Pd<sub>3</sub>IrLa<sub>2</sub>Ge<sub>4</sub> (P-4m2) by r²SCAN -> modulus of rigidity (G) 34.3 GPa, Young's modulus (Y) 94.2 GPa, Poisson ratio 0.37, mass per unit volume 9.32 g/cm3, B 123 GPa, Ranganathan–Ostoja-Starzewski anisotropy index 2.5
GaPt<sub>4</sub>V<sub>5</sub> (P4/mmm) by r²SCAN -> modulus of rigidity (G) 121 GPa, Young's modulus (Y) 301 GPa, Poisson ratio 0.24, mass per unit volume 12.9 g/cm3, B 197 GPa, Ranganathan–Ostoja-Starzewski anisotropy index 1.1
C12H24Br2CaN6O7 (C2) by r²SCAN+rVV10 -> modulus of rigidity (G) 6.3 GPa, Young's modulus (Y) 17.0 GPa, Poisson ratio 0.34, mass per unit volume 1.82 g/cm3, B 16.9 GPa, Ranganathan–Ostoja-Starzewski anisotropy index 1.3
Ba2Ag(BO3)2 (C2/m) by r²SCAN -> modulus of rigidity (G) 27.2 GPa, Young's modulus (Y) 72.0 GPa, Poisson ratio 0.32, mass per unit volume 5.27 g/cm3, B 58.6 GPa, Ranganathan–Ostoja-Starzewski anisotropy index 1.5
AlCu<sub>5</sub>Pt<sub>4</sub> (P-1) by r²SCAN -> modulus of rigidity (G) 62.7 GPa, Young's modulus (Y) 171 GPa, Poisson ratio 0.36, mass per unit volume 14.1 g/cm3, B 203 GPa, Ranganathan–Ostoja-Starzewski anisotropy index 2.2
1T-TiSe2 (P-3m1) by r²SCAN+rVV10 -> modulus of rigidity (G) 25.1 GPa, Young's modulus (Y) 61.2 GPa, Poisson ratio 0.22, mass per unit volume 5.17 g/cm3, B 30.8 GPa, Ranganathan–Ostoja-Starzewski anisotropy index 2.6 [measured: density 5.26 g/cm³ (hexagonal)]
NiBaS<sub>2</sub> (Cmcm) by r²SCAN -> modulus of rigidity (G) 25.0 GPa, Young's modulus (Y) 64.1 GPa, Poisson ratio 0.28, mass per unit volume 4.50 g/cm3, B 48.8 GPa, Ranganathan–Ostoja-Starzewski anisotropy index 0.34 [measured: NiBaS2 (tetragonal, P4/nmm): density 4.94 g/cm³ (single crystal, directly measured density)]
Sn<sub>3</sub>GeS<sub>4</sub> (Pm) by r²SCAN+rVV10 -> modulus of rigidity (G) 22.5 GPa, Young's modulus (Y) 54.7 GPa, Poisson ratio 0.22, mass per unit volume 4.89 g/cm3, B 29.8 GPa, Ranganathan–Ostoja-Starzewski anisotropy index 1.6
Al<sub>7</sub>Cu<sub>5</sub>Mg (Imm2) by r²SCAN -> modulus of rigidity (G) 58.4 GPa, Young's modulus (Y) 150 GPa, Poisson ratio 0.28, mass per unit volume 4.74 g/cm3, B 113 GPa, Ranganathan–Ostoja-Starzewski anisotropy index 0.04
IrHfSc<sub>2</sub> (Cmcm) by r²SCAN -> modulus of rigidity (G) 30.6 GPa, Young's modulus (Y) 82.1 GPa, Poisson ratio 0.34, mass per unit volume 9.12 g/cm3, B 85.6 GPa, Ranganathan–Ostoja-Starzewski anisotropy index 2.0
NiMnV<sub>6</sub> (Pm-3) by r²SCAN -> modulus of rigidity (G) 102 GPa, Young's modulus (Y) 257 GPa, Poisson ratio 0.26, mass per unit volume 6.87 g/cm3, B 181 GPa, Ranganathan–Ostoja-Starzewski anisotropy index 0.18
Au<sub>7</sub>Ag<sub>4</sub>Pd (P-1) by r²SCAN -> modulus of rigidity (G) 30.5 GPa, Young's modulus (Y) 85.2 GPa, Poisson ratio 0.40, mass per unit volume 15.4 g/cm3, B 138 GPa, Ranganathan–Ostoja-Starzewski anisotropy index 0.95
Al<sub>3</sub>Nb<sub>2</sub>Ti<sub>3</sub> (Immm) by r²SCAN -> modulus of rigidity (G) 59.5 GPa, Young's modulus (Y) 155 GPa, Poisson ratio 0.30, mass per unit volume 5.09 g/cm3, B 129 GPa, Ranganathan–Ostoja-Starzewski anisotropy index 3.1
Mg2RhIr (Fm-3m) by r²SCAN -> modulus of rigidity (G) 71.7 GPa, Young's modulus (Y) 184 GPa, Poisson ratio 0.29, mass per unit volume 9.67 g/cm3, B 143 GPa, Ranganathan–Ostoja-Starzewski anisotropy index 0.46
Mo<sub>2</sub>SmSbO<sub>9</sub> (C2/c) by r²SCAN -> modulus of rigidity (G) 27.0 GPa, Young's modulus (Y) 68.6 GPa, Poisson ratio 0.27, mass per unit volume 4.81 g/cm3, B 48.0 GPa, Ranganathan–Ostoja-Starzewski anisotropy index 0.49
Hf5Zr (P-62m) by r²SCAN -> modulus of rigidity (G) 58.0 GPa, Young's modulus (Y) 148 GPa, Poisson ratio 0.27, mass per unit volume 12.1 g/cm3, B 108 GPa, Ranganathan–Ostoja-Starzewski anisotropy index 0.02
Ir<sub>5</sub>CoMg<sub>2</sub>B<sub>2</sub> (P4/mbm) by r²SCAN -> modulus of rigidity (G) 103 GPa, Young's modulus (Y) 271 GPa, Poisson ratio 0.31, mass per unit volume 14.2 g/cm3, B 236 GPa, Ranganathan–Ostoja-Starzewski anisotropy index 0.41
MoRu2B4 (Immm) by r²SCAN -> modulus of rigidity (G) 162 GPa, Young's modulus (Y) 417 GPa, Poisson ratio 0.29, mass per unit volume 8.77 g/cm3, B 327 GPa, Ranganathan–Ostoja-Starzewski anisotropy index 0.10
MnYC<sub>2</sub> (Cmcm) by r²SCAN -> modulus of rigidity (G) 118 GPa, Young's modulus (Y) 289 GPa, Poisson ratio 0.22, mass per unit volume 5.74 g/cm3, B 169 GPa, Ranganathan–Ostoja-Starzewski anisotropy index 0.74
AlBa<sub>2</sub>Ge<sub>2</sub> (Ibam) by r²SCAN -> modulus of rigidity (G) 17.4 GPa, Young's modulus (Y) 44.7 GPa, Poisson ratio 0.28, mass per unit volume 4.61 g/cm3, B 34.1 GPa, Ranganathan–Ostoja-Starzewski anisotropy index 0.38
Al<sub>3</sub>Pd<sub>4</sub>Ge (R3) by r²SCAN -> modulus of rigidity (G) 69.9 GPa, Young's modulus (Y) 183 GPa, Poisson ratio 0.31, mass per unit volume 8.25 g/cm3, B 161 GPa, Ranganathan–Ostoja-Starzewski anisotropy index 0.05
C<sub>30</sub>H<sub>32</sub>Cl<sub>2</sub>Cu<sub>2</sub>N<sub>6</sub>O<sub>2</sub>S<sub>2</sub> (C2/m) by r²SCAN+rVV10 -> modulus of rigidity (G) 8.5 GPa, Young's modulus (Y) 22.0 GPa, Poisson ratio 0.30, mass per unit volume 1.75 g/cm3, B 13.3 GPa, Ranganathan–Ostoja-Starzewski anisotropy index 3.6
LaNiO3 (R-3c) by r²SCAN+U -> modulus of rigidity (G) 75.9 GPa, Young's modulus (Y) 199 GPa, Poisson ratio 0.31, mass per unit volume 7.16 g/cm3, B 173 GPa, Ranganathan–Ostoja-Starzewski anisotropy index 0.28 [measured: density 7.212 g/cm³ (perovskite, from unit-cell volume), bulk modulus 188 GPa (powder, room-temperature measurement)]
RhCa<sub>3</sub>Si<sub>3</sub> (Cmcm) by r²SCAN -> modulus of rigidity (G) 46.7 GPa, Young's modulus (Y) 116 GPa, Poisson ratio 0.24, mass per unit volume 3.47 g/cm3, B 73.5 GPa, Ranganathan–Ostoja-Starzewski anisotropy index 0.37
Sr<sub>2</sub>SbCl (I4<sub>1</sub>/amd) by r²SCAN+rVV10 -> modulus of rigidity (G) 19.6 GPa, Young's modulus (Y) 48.5 GPa, Poisson ratio 0.23, mass per unit volume 4.06 g/cm3, B 29.3 GPa, Ranganathan–Ostoja-Starzewski anisotropy index 0.90
Zn<sub>4</sub>PtRhSi<sub>2</sub> (P-6m2) by r²SCAN -> modulus of rigidity (G) 60.3 GPa, Young's modulus (Y) 160 GPa, Poisson ratio 0.32, mass per unit volume 8.68 g/cm3, B 148 GPa, Ranganathan–Ostoja-Starzewski anisotropy index 0.88
PdNi<sub>4</sub>Sc<sub>5</sub> (P4/mmm) by r²SCAN -> modulus of rigidity (G) 47.8 GPa, Young's modulus (Y) 126 GPa, Poisson ratio 0.32, mass per unit volume 5.86 g/cm3, B 118 GPa, Ranganathan–Ostoja-Starzewski anisotropy index 0.00
NiSi3P4 (I-42m) by r²SCAN -> modulus of rigidity (G) 70.5 GPa, Young's modulus (Y) 176 GPa, Poisson ratio 0.25, mass per unit volume 3.20 g/cm3, B 116 GPa, Ranganathan–Ostoja-Starzewski anisotropy index 0.36
vanadium oxydifluoride (P1) by r²SCAN+U -> modulus of rigidity (G) 45.4 GPa, Young's modulus (Y) 90.6 GPa, Poisson ratio 0.00, mass per unit volume 3.50 g/cm3, B 23.4 GPa, Ranganathan–Ostoja-Starzewski anisotropy index 2.7 [measured: VOF2 (phase not stated): density 3.396 g/cm³ (293 K, pycnometry)]
black phosphorus (Cmce) by r²SCAN+rVV10 -> modulus of rigidity (G) 22.5 GPa, Young's modulus (Y) 55.5 GPa, Poisson ratio 0.23, mass per unit volume 2.61 g/cm3, B 25.0 GPa, Ranganathan–Ostoja-Starzewski anisotropy index 12 [measured: Young's modulus 46 GPa (black phosphorus, suspended few-layer flakes 4-30 nm thick, in high vacuum, AFM nanoindentation), density 2.62 g/cm³ (black, 298 K), bulk modulus 30.4 GPa (black, 298 K, isothermal); P (white, I-43m): shear modulus 1.77 GPa, Poisson's ratio 0.335]
AlSeO<sub>4</sub>F (C2/c) by r²SCAN -> modulus of rigidity (G) 46.9 GPa, Young's modulus (Y) 118 GPa, Poisson ratio 0.25, mass per unit volume 3.74 g/cm3, B 76.9 GPa, Ranganathan–Ostoja-Starzewski anisotropy index 0.97
Pd<sub>2</sub>Sr<sub>2</sub>Ba (P4/mbm) by r²SCAN -> modulus of rigidity (G) 16.9 GPa, Young's modulus (Y) 43.1 GPa, Poisson ratio 0.27, mass per unit volume 5.57 g/cm3, B 31.5 GPa, Ranganathan–Ostoja-Starzewski anisotropy index 0.15